Calculated properties

Q: What does HSE06 give for Cs2BrClF4 (#10) (remark: doubtful: it includes the strain energy of another functional's geometry)?
A: The mixing energy relative to CsClF2 and CsBrF2 in the Pnnm structure is 0.597 meV atom⁻¹.

Q: What does BLYP give for CdSi (#63)?
A: The mean density of states in a window of roughly ±0.4 eV centred on EF is 0.340 states/eV per atom.

Q: What does BEEF-vdW give for SnTi4GeAs2Te4 (#121)?
A: The calculated band-gap energy is 0.00 eV.

Q: What does r2SCAN give for MgGeP2 (#122)?
A: The cell volume per atom is 22.1 Å³ per atom.

Task: estimate the HSE06 result for InAuO2 (P63/mmc).
Answer: calculated band-gap energy 1.09 eV

Task: estimate the PBEsol+DMFT result for NiTiGe (#62).
Answer: maximum long-time d-shell magnetic moment in the paramagnetic phase 0.098 μB, instantaneous d-shell moment (maximum over sites) 1.627 μB and mass enhancement m*/m 1.224

Q: What does PBEsol give for Zn2HgMg2Te5 (#160)?
A: The effective mass of electrons is 0.07 m0.

Q: What does PET-OMAD-S (machine-learned potential) give for c-BN?
A: The cell volume per atom is 5.9 Å³ per atom.
Experimentally, it has a volume of 5.91 Å³/atom (diffraction).

Q: What does PBEsol give for Pb2CaTe3 (#71)?
A: The εs is 53.5.

Q: What does r2SCAN give for In3BP3Sb (Amm2) (remark: doubtful)?
A: The εs is 14.7.

Task: estimate the HSE06 result for B2NP (#156) (+3% biaxial strain in the (10-10) plane).
Answer: calculated lowest direct bandgap 1.374 eV, elastic strain energy 28.23 meV atom⁻¹ and average in-plane stress (σxx + σyy)/2 (tensile > 0) 16.59 GPa

Q: What does LDA (VWN) give for Al3Ga2Sc (#115)?
A: The mean density of states in a window of roughly ±0.2 eV centred on EF is 0.478 states/eV per atom.

Task: estimate the TM result for Cs2CdO2 (I4/mmm).
Answer: effective mass of electrons 0.69 m0

Q: What does MACE-MPA-0 (machine-learned potential) give for GdScO3 (Pnma)?
A: The lowest zone-centre optic mode frequency (negative when imaginary) is 77.60 cm-1.

Q: What does r2SCAN+SOC give for Zn6HgSe3Te4 (R3m) (remark: doubtful: it includes the strain energy of another functional's geometry)?
A: The ΔHf is -0.58 eV per atom.

Task: estimate the WC result for NiCuCoAl (#47).
Answer: magnetic moment 0.18 μB/atom

Q: What does TM give for TaCeSbO (#129)?
A: The magnetic moment is 0.17 μB/atom.

Task: estimate the PBEsol result for Ga3AgSc2 (#25) (at 12 GPa) (remark: without LO-TO splitting).
Answer: highest phonon wavenumber at q = 0 (without LO–TO splitting) 294 cm-1

Q: What does r2SCAN+D3(BJ) give for zinc-blende AlAs (F-43m)?
A: The cell volume per atom is 22.6 Å³ per atom.
In experiments on it, the volume is 22.67 Å³/atom (diffraction).

Q: What does r2SCAN give for GaCdAsS (#160) (+2% biaxial strain in the (0001) plane)?
A: The calculated lowest direct bandgap is 0.840 eV.

Task: estimate the optB88-vdW result for ordered Al0.5In0.5N (#115) (+2% uniaxial strain along [100]).
Answer: elastic strain energy 3.446 meV atom⁻¹ and applied uniaxial stress (σ > 0 for tension) 4.151 GPa

Task: estimate the PET-OMAD-S (machine-learned potential) result for InCsH4 (#216).
Answer: speed of sound (longitudinal, polycrystalline) 1.828 km/s, transverse wave speed cT in a polycrystalline solid 1.360 km/s and θD^el 156.6 K

Task: estimate the r2SCAN result for InGaAlP3 (Cc).
Answer: lattice constant a 6.864 Å, unit-cell parameter b 11.90 Å, c 6.861 Å, D_calc 3.825 g cm⁻³, mean nearest-neighbour distance 2.391 Å and conventional unit-cell parameter β 109.4 °

Q: What does PET-OMat-S (machine-learned potential) give for InGa4N5 (R3m)?
A: The elastic modulus C44 is 77.53 GPa, the isotropic Poisson ratio (VRH) is 0.249, the HV (empirical estimate) is 13.76 GPa, the speed of sound (longitudinal, polycrystalline) is 6.680 km/s, the transverse wave speed cT in a polycrystalline solid is 3.861 km/s and the θD^el is 548.5 K.

Q: What does PET-OMat-S (machine-learned potential) give for PdTi3 (#223)?
A: The ΔHf is -0.35 eV per atom.

Task: estimate the SG4 result for HfRbCsCl6 (#216).
Answer: G_VRH 5.19 GPa, Hill Young's modulus EH 12.95 GPa, highest Γ-point phonon frequency of the simulation cell 326.4 cm-1, mixing energy relative to Rb2HfCl6 and Cs2HfCl6 in the R-3 structure 1.286 meV atom⁻¹, isotropic Poisson ratio (VRH) 0.248 and speed of sound (longitudinal, polycrystalline) 2.067 km/s

Task: estimate the r2SCAN result for LiZn2GaMg (I-4m2).
Answer: lowest zone-centre optic mode frequency (negative when imaginary) 74.65 cm-1

Task: estimate the PBEsol result for TaW2MoSi8 (Pmmm).
Answer: mean density of states in a window of roughly ±0.4 eV centred on EF 0.215 states/eV per atom, G_VRH 177.9 GPa, Hill Young's modulus EH 419.8 GPa, isotropic Poisson ratio (VRH) 0.180, speed of sound (longitudinal, polycrystalline) 7.173 km/s and transverse wave speed cT in a polycrystalline solid 4.481 km/s

Q: What does HSE06 give for Au3AgLi4O4 (#12)?
A: The cell volume per atom is 12.8 Å³ per atom.

Task: estimate the r2SCAN+rVV10 result for Au3RhHf2 (#99) (remark: doubtful: it includes the strain energy of another functional's geometry).
Answer: ΔHf -0.74 eV per atom

Task: estimate the HSE06 result for Si5GeSn4 (I-4m2) (at 8 GPa).
Answer: calculated lowest direct bandgap 0.688 eV

Q: What does HSEsol give for VInCaF6 (#149) (-1.5% uniaxial strain along [0001]) (remark: without LO-TO splitting)?
A: The highest phonon wavenumber at q = 0 (without LO–TO splitting) is 517 cm-1.